TaSn intermetallic in Cmmm, No. 65 by DFT (PBEsol) -> DOS within ~0.4 eV of E_F 0.539 states/eV per atom, maximum phonon frequency at Γ (simulation cell) 212.0 cm-1
hafnium zirconium titanium nitride HfZr2TiN4 in Pmmm, No. 47 by DFT (PBEsol) -> bulk modulus K 273 GPa
chromium germanide Cr3Ge in Pm-3n, No. 223, (001) biaxial strain, ε_∥ = -3%, ε_⊥ = 0 by DFT (PBEsol) -> lowest optical phonon frequency at Γ (imaginary shown as negative) 168.1 cm-1
CuAlSiSe4 in I-4, No. 82 by HSE12 (remark: without LO-TO splitting) -> maximum zone-center phonon frequency (no LO-TO splitting) 434 cm-1
K2NaLiZn2Te4 in C222, No. 21 by r2SCAN meta-GGA -> maximum phonon frequency at Γ (simulation cell) 340.8 cm-1, E_mix (ref. KLiZnTe2 and KNaZnTe2, both I-4m2) -0.601 meV/atom
NiAs-type SnCu, +1.5% [0001]/[11-20] shear strain by optB88-vdW -> DOS within ~0.2 eV of E_F 0.354 states/eV per atom, mean Fermi speed 11.42 10⁵ m/s, strain energy E_s 0.360 meV/atom, stress in shear 0.449 GPa
CaScAu2Ga2 intermetallic in P-3m1, No. 164, in the SrScAu2Ga2 lattice by r2SCAN meta-GGA -> mean nearest-neighbour (NN) spacing 2.796 Å, ⟨d_NN⟩ (Ca site, 14-fold coordination) 3.452 Å
YGaAl2 intermetallic in P4/mmm, No. 123 by MACE-MPA-0 (machine-learned potential) -> arithmetic mean of the Voigt and Reuss shear moduli 53.17 GPa, Young's modulus (Voigt–Reuss–Hill average) 126.5 GPa, elastic stiffness constant C11 129.9 GPa, elastic stiffness constant C12 43.30 GPa, elastic stiffness constant C13 36.30 GPa, elastic stiffness constant C33 121.0 GPa
hafnium niobium tantalum germanide HfNbTa2Ge2 in Cmcm, No. 63, pressure: 10 GPa by DFT (PBEsol) -> DOS within ~0.4 eV of E_F 0.457 states/eV per atom
sodium thallium iodide Na3TlI4 in Cmmm, No. 65 by DFT (PBEsol) -> relative permittivity ε_r (electronic contribution, averaged over directions) 4.096, directionally averaged long-wavelength refractive index 2.024
InGaSTe2 in Cc, No. 9, (001)-plane biaxial strain: -1% by r2SCAN meta-GGA -> a-axis length 12.49 Å, length of lattice vector b 7.154 Å, unit-cell edge length c 8.168 Å, mass per unit volume 4.989 g/cm3, mean nearest-neighbour (NN) spacing 2.431 Å, d_min(Te–first shell) 2.643 Å
cubic BaMoO3, (001)-plane biaxial strain: +3.6% by HSE06 hybrid DFT (remark: without LO-TO splitting) -> maximum zone-center phonon frequency (no LO-TO splitting) 610 cm-1
γ-TeO2 in P212121, +1.5% shear strain between [010] and [001] by r2SCAN meta-GGA -> strain energy E_s 0.518 meV/atom, stress in shear 0.695 GPa
strontium silver copper oxide Sr2AgCuO4 in C2/m, No. 12 by DFT (PBEsol) -> volume per atom 14.3 Å3/atom
KNaSrSn intermetallic in F-43m, No. 216 by PET-MAD-S 1.6 (machine-learned potential) -> v_L (polycrystal) 3.063 km s⁻¹, speed of sound (shear waves, polycrystal) 1.653 km s⁻¹, Debye temperature Θ_D from the average sound velocity 171.2 K
CsZnSbCl6 in P312, No. 149 by DFT (PBEsol) -> relative permittivity ε_r (electronic contribution, averaged over directions) 3.205, directionally averaged long-wavelength refractive index 1.790, refractive index difference n_e − n_o -0.210
MgNb2Ni3 intermetallic in P4/mmm, No. 123, (001)-plane biaxial strain: +0.8% by r2SCAN meta-GGA -> DOS within ~0.2 eV of E_F 0.720 states/eV per atom, strain energy E_s 1.367 meV/atom, mean in-plane stress (negative in compression) 1.773 GPa
Ge13C in I-4m2 by PET-OMat-S (machine-learned potential) (remark: without LO-TO splitting) -> maximum zone-center phonon frequency (no LO-TO splitting) 451 cm-1
CrAu5 in Pmmm by HSE06 hybrid DFT -> total magnetic moment per atom 0.00 μB/atom
In3Ga3P4Sb2 in P3m1, No. 156, +1.5% [11-20]/[1-100] shear strain by r2SCAN meta-GGA -> theoretical band gap 0.00 eV
magnesium mercury zinc telluride MgHg2ZnTe4 in R3m, No. 160 by TASK -> electron effective mass 0.07 m₀
Zn2ScPd3 intermetallic in P4/mmm, No. 123 by PET-OMAD-S (machine-learned potential) -> bulk modulus K 135 GPa
barium fluoride BaF2 in P-62m, No. 189 by HSE06 hybrid DFT -> theoretical lowest direct band-gap energy E_dir 8.416 eV; vs experimental value: BaF2 (Fm-3m): smallest direct gap = 11.0 eV (far-UV reflectance)
Ga2Al3PSb4 in R3m, No. 160 by DFT (PBEsol) -> volume per atom 27.0 Å3/atom